Simulation summary

With PET-OMat-S (machine-learned potential), we obtain for wurtzite GaSb (P63mc) a G$_{H}$ of 27.37 GPa, an E$_{Hill}$ of 67.88 GPa, an elastic stiffness c11 of 82.77 GPa, an elastic stiffness c12 of 28.74 GPa, an elastic stiffness c13 of 18.93 GPa and an elastic stiffness c33 of 92.97 GPa. Experiment gives GaSb (F-43m) a shear modulus of 34.2 GPa (isotropic average of measured elastic constants). Experiment gives GaSb (sphalerite, F-43m) a Young's modulus of 76 GPa.

Calculations on tetragonal Zn$_{3}$SeTe$_{2}$ (I$\bar{4}$m2, #119) with r2SCAN meta-GGA yield a computed minimum direct band gap of 1.630 eV.